Simulation summary

Task: estimate the HSE result for trigonal GeSb4Te7.
Answer: calculated largest energy gap near the Fermi level 0.500 eV and calculated energy of the lowest unoccupied state relative to the highest occupied state 0.500 eV
In the lab, GeSb4Te7 (amorphous) shows an optical gap of 0.5 eV (film, optical transmission).

Q: What does r²SCAN give for the (110) surface of TiTaNb2C4 [P4mm] (8.8 Å film)?
A: The vacuum work function is 3.55 eV.

Q: What does MS2 give for Mg3SSe2 [I-4m2]?
A: The calculated largest energy gap near the Fermi level is 3.499 eV and the calculated energy of the lowest unoccupied state relative to the highest occupied state is 3.499 eV.

Q: What does r²SCAN give for an ordered Zr0.5Hf0.5N(1 1 0) slab [P4/mmm] (d_slab = 6.8 Å)?
A: The surface energy per unit area is 1.59 J/m^2.

Task: estimate the PW91 result for a neutral Si vacancy (site 3 of 5) in PbSi5C6 [Pm] (24-atom cell, from the pure elements) (remark: doubtful: it includes the strain energy of another functional's geometry).
Answer: E_f 5.68 eV

Task: estimate the rVV10 result for a sheet of graphite (C) [P63/mmc] (3 layers).
Answer: cleavage energy 0.52 J/m^2

Q: What does SevenNet-0 (machine-learned potential) give for NbAsO5 [P4/nmm]?
A: The formation energy from the elements is -1.89 eV per atom.

Q: What does GGA-PBEsol give for an InGaAlAs3(11-20) slab [P3m1] (d_slab = 8.2 Å)?
A: The average distance from each atom to its closest neighbor is 2.475 Å, the geometric slab thickness excluding atomic radii is 7.082 Å and the shortest nearest-neighbor distance is 2.437 Å.

Task: estimate the HSE06@PBE result for Li2ClF [P4/mmm].
Answer: calculated bandgap energy 7.91 eV

Task: estimate the GGA-PBEsol result for rutile IrO2.
Answer: formation energy from the elements -0.89 eV per atom
In the lab, IrO2 (P42/mnm) shows a formation enthalpy of -240.2 kJ/mol.

Task: estimate the GGA-PBEsol result for Sr2GaTaO6 [P4/mcc].
Answer: volume per atom 12.3 Å³/atom
When Sr2GaTaO6 (I4/m) is measured, the volume is 12.27 Å³/atom (298 K, diffraction).

Q: What does GGA-PBEsol give for a neutral Co-on-Si antisite (6-fold site) in CoPt3Ge2Si2 [Pm] (32-atom cell)?
A: The average DOS within approximately ±0.4 eV of the Fermi level is 0.393 states/eV per atom, the spin polarisation in the vicinity of the Fermi level is -24.22 %, the total magnetization of the cell is 2.782 μ_B and the max. atomic spin moment ms is 1.930 μ_B.

Task: estimate the GGA-PBE result for nitrogen substituting for carbon (N_C) (next to 1 Si) in Pt2Si3C3Sn2 [P3m1] (1 of 12 replaced).
Answer: average DOS within approximately ±0.4 eV of the Fermi level 0.229 states/eV per atom

Q: What does GGA-PBEsol give for neutral aluminum on the copper site (Al_Cu) (12-fold site) in AlCu [P21/m] (calculated in a cell of 32 atoms)?
A: The mean radial shift ⟨Δr⟩ of the defect's first neighbours (negative if inward) is 0.030 Å and the displacement d_max of the most displaced host atom is 0.179 Å.

Q: What does PW91 give for a Zr2CN(1 1 0) slab [P4/mmm] (d_slab = 13.8 Å) (remark: doubtful: it includes the strain energy of another functional's geometry)?
A: The surface energy per unit area is 1.42 J/m^2.

Task: estimate the GGA-PBE result for CuGaSeTe [Cc].
Answer: unit-cell parameter a 8.329 Å, lattice constant b 8.330 Å, cell length c 7.157 Å, volumetric mass density 5.551 g cm⁻³, average distance from each atom to its closest neighbor 2.493 Å and lattice parameter β (conventional cell) 125.0 deg

Q: What does r²SCAN give for a PtNiSi2(0 1 0) slab [Pmc21] (d_slab = 5.8 Å)?
A: The vacuum work function is 4.74 eV.

Q: What does GGA-PBEsol give for Zr2SnSiO8 [P-1]?
A: The formation energy from the elements is -2.75 eV per atom.

Task: estimate the GGA-PBE result for Nb3CN2 [P-6m2].
Answer: volume per atom 11.1 Å³/atom

Q: What does PW91 give for Pt4Al2P3I3 [P3m1]?
A: The average DOS within approximately ±0.4 eV of the Fermi level is 0.354 states/eV per atom.

Task: estimate the r²SCAN result for an AlBN2(11-20) slab [R3m] (d_slab = 4.3 Å).
Answer: surface energy per unit area 1.82 J/m^2

Q: What does DFT-LDA give for WMoS2Se2 [Cm]?
A: The calculated direct gap Eg,dir is 1.357 eV.
Measurements on WMoS2Se2 (alloy, P63/mmc) find an optical gap of 1.74 eV (nanostructure, UV-Vis absorbance).

Task: estimate the GGA-PBE result for RhPt [R-3m].
Answer: average DOS within approximately ±0.2 eV of the Fermi level 1.661 states/eV per atom and mean Fermi speed 4.301 10⁵ m/s

Task: estimate the GGA-PBEsol result for a film with its surfaces parallel to the (010) planes of TiSi (around 8 angstroms thick, outermost titanium swapped out for tantalum).
Answer: average distance from each atom to its closest neighbor 2.623 Å, thickness between the outermost atoms 6.371 Å and nearest-neighbour separation between a substitutional atom and the host film 2.623 Å